ordered Mo0.75W0.25Pt2 (C2/m, no. 12) by GGA-PBEsol -> volume 14.9 Å³ per atom
ordered InP0.375Sb0.625 (R3m, no. 160), neutral vacant P site (site 3 of 3), 48-atom cell, μ_i = μ_i(pure element) by mBEEF (remark: doubtful: it includes the strain energy of another functional's geometry) -> formation energy 2.54 eV
Au-Ag compound Au2Ag (I4/mmm, no. 139), (001)-oriented surface, 6.1 Å thick by r²SCAN -> surface energy 0.93 J/m²
samarium oxide Sm2O3 (P-3m1, no. 164), (0001)-oriented surface, 5.8 Å thick by HISS -> net magnetic moment 2.00 μB per atom
cadmium bromide CdBr2 (R-3m, no. 166), atomically thin sheet, 4 layers thick by rVV10 -> calculated smallest direct gap 2.536 eV
Ti4AuC2Sb (P-6m2), (11-20) surface, 7.8 Å film by r²SCAN+SOC (remark: doubtful: it includes the strain energy of another functional's geometry) -> surface energy 1.81 J/m²
tin sulfide SnS (I4/m, no. 87), (100)-oriented surface, 16.6 Å thick by r²SCAN -> electron affinity 3.89 eV [experimental value: SnS (orthorhombic (GeS-type, Pnma)): electron affinity = 3.78 eV ((100) face, photoemission plus optical absorption)]
Ni-Zn compound Ni4Zn (R-3m, no. 166), (10-11)-oriented surface, 6.5 Å thick by GGA-PBEsol -> net magnetic moment 0.40 μB per atom
rubidium fluoride RbF2 (I4/mmm, no. 139), Rb-site Ba, 1 of 8 replaced by r²SCAN -> lattice constant a 3.850 Å, lattice constant c 7.474 Å, mean distance from the doped site to its 10 nearest neighbours 2.725 Å, change in volume per atom -1.259 %
PdAl3 (Pnma), (100) surface, 6.7 Å film by r²SCAN -> work function 4.08 eV
hafnium zirconium titanium nitride HfZr3TiN5 (I4mm, no. 107) by DFT-LDA -> density of states within about 0.4 eV of the Fermi level 0.370 states/eV per atom
Ga4NPAs2 (P-4m2, no. 115), As-site Si, 1 of 8 replaced by HSE -> calculated gap between filled and empty levels 0.000 eV
CaLa3Pt8 (R3m) by r²SCAN+D3(BJ)-ATM+SOC -> density of states within about 0.4 eV of the Fermi level 0.513 states/eV per atom
cadmium tin telluride CdSn4Te5 (I4, no. 79), (100)-oriented surface, 9.8 Å thick by GGA-PBEsol -> mean distance to the nearest neighbour 2.956 Å, distance between the film's outermost nuclei 8.871 Å, shortest distance between two atoms 2.901 Å
CaMg2Cu2 (Cmc21) by r²SCAN -> volume 20.6 Å³ per atom
La-Pt-Zn compound La6PtZn5 (Cmmm, no. 65) by HSE -> calculated band gap 0.00 eV
LaVO4 (I41/a), (001) surface, 5.9 Å film by DFT-LDA -> ionization potential 7.13 eV
Hf3ZrSeTe7 (Cm, no. 8), atomically thin sheet, 1 ML by HSE06+D3(BJ) (remark: doubtful) -> calculated band gap 0.24 eV
pyrite-type FeTe2 (Pa-3), (001) surface, 15.4 Å film by HSE -> calculated band gap 1.23 eV [experimental value: bulk FeTe2 (Pnnm): band gap = 0.35 eV (electrical transport)]
cesium lanthanum telluride CsLaTe2 (R3m, no. 160), (11-20)-oriented surface, 4.7 Å thick by GGA-PBEsol -> ionization potential 4.80 eV
lanthanum sulfide LaS2 (Pnma, no. 62), (100)-oriented surface, 12.1 Å thick by r²SCAN -> ionization potential 4.29 eV
beta-Lu2Si2O7, Si-site Ag, 1 of 6 replaced by r²SCAN0 (remark: doubtful: the cell isn't fully relaxed) -> calculated widest gap near the Fermi level 3.449 eV, calculated gap between filled and empty levels 3.449 eV, net spin moment of the cell 1 μB, largest spin moment on one atom 0.828 μB [experimental value: undoped Lu2Si2O7 (C2/m): optical gap = 7.15 eV (10 K, exciton peak in synchrotron VUV luminescence excitation)]
Ag6Au2Al (Immm) by HSE -> volume 17.3 Å³ per atom
In5N2PAs2(100) surface (Imm2, no. 44), 7.8 Å thick by HSE -> calculated band gap 1.35 eV
vanadium cobalt nickel silicide VCo2NiSi5 (Imm2, no. 44), (100)-oriented surface, 5.6 Å thick by r²SCAN -> work function 4.78 eV
MgLaZnIn (F-43m), (110) surface, 7.7 Å film by r²SCAN+SOC (remark: doubtful) -> work function 3.69 eV
indium antimonide InSb (P3m1, no. 156), In-site Pd, 1 of 18 replaced by MACE-MPA-0+D3(BJ) (machine-learned potential) -> substitution energy 0.18 eV
Ta-Zn compound TaZn3 (P6_3/mmc, no. 194), Ta-site Nb (site 2 of 2), 1 of 12 replaced by r²SCAN -> density of states within about 0.4 eV of the Fermi level 0.313 states/eV per atom
Ru-Ni-Ga compound RuNi2Ga3 (P4/mmm, no. 123) by MACE-MPA-0 (machine-learned potential) -> formation energy -0.37 eV per atom
Zr3AlN, (110) film, about 10 Å thick, with Zn for the outermost Al by GGA-PBEsol -> density of states within about 0.2 eV of the Fermi level 0.888 states/eV per atom
AmCl3 (P63/m) by r²SCAN (remark: doubtful) -> spin polarisation near the Fermi level 100 %
Y-Pt-Sn compound Y2Pt2Sn (P4/mbm, no. 127) by GGA-PBEsol (remark: without LO-TO splitting) -> highest zone-center phonon frequency 193 cm⁻¹